Computed values

crystal  symmetry  case  theory  remark  result  measured
cuprite (Cu2O)  -  (111) facet, 12.1 Å slab  DFT (r2SCAN)  -  average nearest-neighbour interatomic distance 1.839 Å; slab thickness d between the centres of the outermost atoms 11.12 Å; shortest interatomic contact 1.815 Å  -
HfO5W  No. 6  -  CHGNet 0.3.0 (machine-learned potential)  -  cell volume per atom 14.2 Å3/atom  -
NbS6Se2W3  No. 6  -  rev-vdW-DF2  doubtful: the cell and its end members may not have kept one structure  mixing enthalpy with respect to Pm NbW3Se8 and Pm NbW3S8 -8.611 meV atom⁻¹  -
AsBiSiZn  No. 160  S_As, site fraction 1/7  PET-MAD-S 1.6 (machine-learned potential)  -  substitution energy -0.40 eV  -
N2OTi2  No. 36  -  WC  doubtful: it includes the strain energy of another functional's geometry  formation energy per atom -2.05 eV atom⁻¹  -
MoCoNiCu  I-4m2  (100) surface, 3.6 Å film  AM05  doubtful: it includes the strain energy of another functional's geometry  surface energy per unit area 2.71 J/m^2  -
In2AlGaO6  Cm  -  DFT-PBEsol  -  B0 164 GPa  -
β-NOTa(001) surface  -  5.1 Å slab  DFT-PBEsol  -  CBM depth below vacuum 5.01 eV  -
Al2CNTi4  No. 164  V_N^0, periodic cell with 32 atoms  DFT-PBE  -  mean outward displacement of first-shell atoms from the defect site 0.059 Å; maximum change in position of a host atom 0.061 Å  -
PbSb2O6  P-31m  -  DFT (r2SCAN)  -  cell volume per atom 14.7 Å3/atom  volume 14.49 Å³/atom (diffraction)
PdSb2  No. 15  -  LAK  doubtful: the gap is so narrow that the bands may be crossed or inverted  theoretical energy gap 0.13 eV  PdSb2 (Pa-3): band gap 0 eV (a metal, no gap)
rutile GeO2(110) surface  No. 136  12.5 Å slab  DFT (r2SCAN)  -  surface energy per unit area 1.15 J/m^2  -
ordered CdS0.4Se0.2Te0.4(11-20) surface  No. 160  8.7 Å slab  DFT-PBEsol  -  CBM depth below vacuum 4.19 eV  -
ordered CuIn0.5Al0.5O2  No. 10  As_O (next to 2 Al, 1 Cu and 1 In), x_As = 25%  DFT (LDA)  -  average distance from the dopant site to its 4 nearest neighbors 2.404 Å; atomic volume change ΔΩ/Ω0 24.38 %  -
InSeTeY(11-20) surface  No. 160  8.4 Å slab  AM05  -  theoretical energy gap 0.86 eV  -
Al2SiO5  Pnnm  -  HSE06@PBE  -  theoretical largest gap near EF 6.668 eV; theoretical E_gap (HOMO-LUMO) 6.668 eV  band gap 9.2 eV (andalusite, 300 K, normal-incidence specular reflectance)